First-principles data

Ti$_2$ScB$_6$ (space group R$\bar{3}$m, No. 166) / r2SCAN meta-GGA (remark: doubtful: it includes the strain energy of another functional's geometry) / TiB$_2$–ScB$_2$ mixing energy (P6/mmm endmembers as reference): 11.76 meV atom⁻¹
AlB2-type yttrium diboride / DFT (PBE) / average volume per atom: 12.1 Å3/atom; vs experiment: volume 11.98 Å³/atom (diffraction)
zinc-blende gallium(III) arsenide, at 3 GPa / PBE+D3 / average volume per atom: 22.4 Å3/atom; vs experiment: GaAs (F-43m) at ambient pressure: volume 22.59 Å³/atom (diffraction)
Mo$_2$WTa (space group P2/m, No. 10) / EAM (force field) / lowest zone-centre optic mode frequency (negative when imaginary): 107.9 cm^-1
GaAl2P3 (space group P3m1) / DFT (PBEsol) (remark: without LO-TO splitting) / highest phonon wavenumber at q = 0 (without LO–TO splitting): 441 cm^-1
zinc-blende boron monophosphide, -1% uniaxial strain along [111] / revPBE / strain energy E$_s$: 1.498 meV atom⁻¹ / σ (uniaxial, tension positive): -4.083 GPa
B2 RuTi / DFT-LDA / density of states within about 0.4 eV of the Fermi energy: 0.306 states/eV per atom
lead dichloride (PbCl$_2$) (space group Fm$\bar{3}$m, No. 225) / DFT (PBE) / compression modulus: 37 GPa; vs experiment: PbCl2 (orthorhombic, Pnma): bulk modulus 28.94 GPa (298 K, adiabatic, Hill average of single-crystal constants, Brillouin scattering elastic constants)